DFT results

At the DFT-PBEsol level, gamma-In2S3 shows a theoretical smallest valence-to-conduction band gap at the same k-point of 1.079 eV. In experiments on In2S3 (β, I41/amd), the smallest direct gap is 2.0 eV (300 K, optical).

At the hybrid DFT (HSE06) level, AlInGa2Sb3As (Cm, #8) shows a theoretical smallest valence-to-conduction band gap at the same k-point of 0.798 eV and a directionally averaged hole effective mass (harmonic mean) of 0.111 m0.

According to B3LYP, CdZn3S4 (P-4m2, #115) has a theoretical smallest valence-to-conduction band gap at the same k-point of 3.151 eV. In the lab, Cd0.25Zn0.75S (alloy, P63mc) shows a band gap of 3.2 eV (film, optical absorption).

According to DD-r2SCANH, hexagonal La2O3 (P-3m1, #164) ((10-10) plane strained biaxially by +2.4%, remaining dimensions unchanged) has a theoretical smallest valence-to-conduction band gap at the same k-point of 6.113 eV. When La2O3 (C-form, Ia-3) is measured, the optical gap is 5.6 eV (film, onset of strong absorption, UV absorption edge).

At the hybrid DFT (HSE06) level, NaAgGa2S4 (I-4) shows a theoretical smallest valence-to-conduction band gap at the same k-point of 2.927 eV.

At the hybrid DFT (HSE06) level, Mg3ZnSe2Te2 (R3m, #160) shows a theoretical smallest valence-to-conduction band gap at the same k-point of 2.230 eV.

At the hybrid DFT (HSE06) level, ScNiAs (F-43m) (on the lattice of ScPdAs) shows a theoretical smallest valence-to-conduction band gap at the same k-point of 1.241 eV and a max. atomic spin moment m_s of 0.000 μB.

At the DFT-PBEsol level, SrSnSe2 (Cm, #8) shows a theoretical smallest valence-to-conduction band gap at the same k-point of 0.313 eV.

According to RS-DDH, AuZrPO5 (C2/c, #15) has a theoretical smallest valence-to-conduction band gap at the same k-point of 4.837 eV.

According to PBEsol+D3, Na2Ga2OSe3 (C2, #5) has a theoretical smallest valence-to-conduction band gap at the same k-point of 1.913 eV.

According to vdW-DF-cx, Ga3Al2As4Sb (R3m) (on the lattice of Ga3Al2P4Sb) has a theoretical smallest valence-to-conduction band gap at the same k-point of 0.470 eV.

At the GFN1-xTB (tight binding) level, tetragonal Ag2CdI4 (I-42m, #121) (-2.4% (100) biaxial strain) shows a theoretical smallest valence-to-conduction band gap at the same k-point of 2.712 eV.